Simulation summary

Task: estimate the PBEsol result for Co2Hf3Ge4 (C2/m).
Answer: lattice constant a 9.962 Å, lattice constant b 3.969 Å, lattice constant c 7.577 Å, density 11.10 g/cm³, mean distance to the nearest neighbour 2.431 Å and β of the conventional cell 109.5 °

Q: What does r²SCAN give for trigonal Mo-Al compound MoAl5 (P321)?
A: The lattice constant a is 4.889 Å, the lattice constant c is 43.90 Å, the density is 4.219 g/cm³, the mean distance to the nearest neighbour is 2.714 Å and the shortest distance from Mo to another atom is 2.703 Å.
In the lab, it shows a = 4.933, c = 43.98 Å (diffraction). In the lab, MoAl5 (phase not stated) shows a density of 3.981 g/cm³ (X-ray).

Task: estimate the r²SCAN result for trigonal In3AlN3P (P3m1).
Answer: lattice constant a 3.560 Å, lattice constant c 11.94 Å, density 5.630 g/cm³ and mean distance to the nearest neighbour 2.119 Å

Q: What does r²SCAN give for monoclinic hafnium titanium iridium oxide Hf2TiIrO8 (C2/m)?
A: The lattice constant a is 9.403 Å, the lattice constant b is 6.297 Å, the lattice constant c is 4.701 Å, the density is 8.651 g/cm³, the mean distance to the nearest neighbour is 1.991 Å and the β of the conventional cell is 90.58 °.

Q: What does r2SCAN+D3(BJ) give for monoclinic WReS2Te2 (Cm) (pressure: 6 GPa)?
A: The lattice constant a is 25.89 Å, the lattice constant b is 3.210 Å, the lattice constant c is 5.789 Å, the density is 9.730 g/cm³, the mean distance to the nearest neighbour is 2.476 Å and the shortest distance from Te to its first shell of neighbours is 2.624 Å.

Q: What does r²SCAN give for monoclinic Si5C2Sn3 (Cm) (pressure: 10 GPa)?
A: The lattice constant a is 13.14 Å, the lattice constant b is 3.194 Å, the lattice constant c is 9.696 Å, the density is 5.066 g/cm³, the mean distance to the nearest neighbour is 2.105 Å and the shortest distance from Si to its first shell of neighbours is 1.809 Å.

Q: What does PBEsol give for monoclinic Hg2Tl4SeS (P2/m)?
A: The lattice constant a is 7.237 Å, the lattice constant b is 4.242 Å, the lattice constant c is 7.857 Å, the density is 9.679 g/cm³, the mean distance to the nearest neighbour is 2.973 Å and the β of the conventional cell is 108.9 °.

Q: What does HSE06+D3 give for SeO2 (Pmc21) (at 1 GPa)?
A: The lattice constant a is 5.044 Å, the lattice constant b is 4.457 Å, the lattice constant c is 7.578 Å, the density is 4.327 g/cm³, the mean distance to the nearest neighbour is 1.676 Å and the shortest distance from O to its first shell of neighbours is 1.619 Å.
Measurements on SeO2 (downeyite, P42/mbc) at ambient pressure find a density of 4.15 g/cm³.

Q: What does r²SCAN give for tetragonal barium copper sulfide BaCu2S2 (I4/mmm) (uniaxial strain ∥ [110]: +0.75%)?
A: The lattice constant a is 3.895 Å, the lattice constant c is 12.62 Å, the density is 5.700 g/cm³, the mean distance to the nearest neighbour is 2.564 Å, the shortest distance from Ba to its first shell of neighbours is 3.260 Å and the longest distance from Ba to its first shell of neighbours is 3.286 Å.
Experiment gives unstrained BaCu2S2 (I4/mmm) a = 3.91 Å.

Q: What does r²SCAN give for rhombohedral Li2SiWO6 (R3)?
A: The lattice constant a is 4.894 Å, the lattice constant c is 13.99 Å, the density is 5.525 g/cm³ and the mean distance to the nearest neighbour is 1.847 Å.

Q: What does rev-vdW-DF2 give for SnPtS4 (P3m1)?
A: The lattice constant a is 3.621 Å, the lattice constant c is 11.15 Å, the density is 5.800 g/cm³, the mean distance to the nearest neighbour is 2.493 Å, the shortest distance from Pt to its first shell of neighbours is 2.411 Å and the longest distance from Pt to its first shell of neighbours is 2.415 Å.

Task: estimate the HSE06 result for rhombohedral Mg4Ge3Se5Te2 (R3m) (-3% biaxial strain parallel to (0001)).
Answer: lattice constant a 3.887 Å, lattice constant c 69.97 Å, density 5.253 g/cm³, mean distance to the nearest neighbour 2.768 Å, shortest distance from Se to its first shell of neighbours 2.730 Å and longest distance from Se to its first shell of neighbours 2.805 Å